Simulation summary

When SSeZr [P3m1] is calculated with MACE-MPA-0+D3(BJ) (machine-learned potential), the volume per atom is 23.4 Å3/atom.

In experiments on MoN (P63mc), the volume is 10.01 Å³/atom (diffraction). We ran SevenNet-l3i5 (machine-learned potential) on NiAs-type MoN and found that its volume per atom is 10.2 Å3/atom.

When MgPbSe2 [R3m] is calculated with DFT-LDA, the volume per atom is 31.1 Å3/atom.

We ran rSCAN on AgAl3Sn [Cm] and found that its volume per atom is 18.7 Å3/atom.